CdCs2Cl2Br2 [I4/mmm, #139]
functional: HSE
calculated E_gap: 4.0 eV

LiBaScSb2 [I-4m2]
functional: MS2
calculated E_gap: 0.4 eV

CaSrRbO6I [R3, #146], at 10 GPa
functional: HSE
calculated E_gap: 5.3 eV

KRbAg2O4 (potassium rubidium silver oxide) [Amm2, #38], at 5 GPa
functional: r2SCAN0
calculated E_gap: 3.4 eV

KTaO3 [R-3]
functional: RS-DDH
calculated E_gap: 7.3 eV
measured: KTaO3 (Pm-3m): band gap = 3.6 eV (n-type)

InGaP2 (indium gallium phosphide) [Cmmm, #65], at 3 GPa
functional: HSE
calculated E_gap: 1.8 eV
measured: In0.5Ga0.5P (alloy) at ambient pressure: band gap = 1.99 eV (13 K, direct)

GaAl6N3As4 [R3m, #160]
functional: optB88-vdW
calculated E_gap: 0.0 eV

B3 magnesium selenide
functional: DD-r2SCANH
calculated E_gap: 4.5 eV
measured: band gap = 4.05 eV (zinc blende, 300 K)

BaSr2CaSe4 (barium strontium calcium selenide) [Cmmm, #65], +0.75% biaxial strain in the (010) plane
functional: DFT-LDA
calculated E_gap: 1.7 eV

SnHfSe2Te2 [C2/m, #12], -1% biaxial strain in the (100) plane
functional: HSE12+SOC
calculated E_gap: 0.0 eV

B5P2AsSb2 [C2, #5]
functional: HLE17
calculated E_gap: 1.7 eV

hexagonal germanium(II) selenide
functional: HSE
calculated E_gap: 0.2 eV
measured: GeSe (P63mc): optical gap = 0.5 eV (nanostructure, doped, 295 K, synchrotron FTIR absorbance)

scandium orthoniobate (ScNbO4) [C2/m, #12], +2.4% biaxial strain in the (001) plane, other dimensions held
functional: DSH
calculated E_gap: 6.1 eV
measured: unstrained ScNbO4 (monoclinic wolframite-type, P2/c): band gap = 4.8 eV (powder, UV-vis diffuse reflectance)

Ca2Al4SeS7 [Pm]
functional: HISS
calculated E_gap: 5.1 eV

ZrBa2S2Te2 [I4/mmm, #139]
functional: AM05
calculated E_gap: 0.0 eV

ZnMgRb2STe2 [Cm, #8]
functional: DFT-LDA
calculated E_gap: 1.8 eV

Ta-Mo compound TaMo6 [R-3m, #166], +2% biaxial strain in the (0001) plane
functional: OFR2
calculated E_gap: 0.0 eV

magnesium diazide (MgN6) [Fddd, #70]
functional: HSE
calculated E_gap: 5.6 eV

Ti2Bi [I4/mmm], +2% biaxial strain in the (100) plane
functional: HISS
calculated E_gap: 0.0 eV

Al3As2Sb [P3m1, #156], at 4 GPa
functional: B3LYP
calculated E_gap: 1.7 eV

GaIn4P4As [I-4m2, #119], at 1 GPa
functional: GGA-PBEsol
calculated E_gap: 0.5 eV

Pt-Pd-Ag-Zn compound PtPdAgZn [Pmmm, #47]
functional: SCAN
calculated E_gap: 0.0 eV

Ga3NAs2 [P3m1, #156], +2.4% biaxial strain in the (10-10) plane
functional: HSE
calculated E_gap: 0.0 eV

NaC2S2 [C2/m, #12]
functional: HSE12
calculated E_gap: 2.2 eV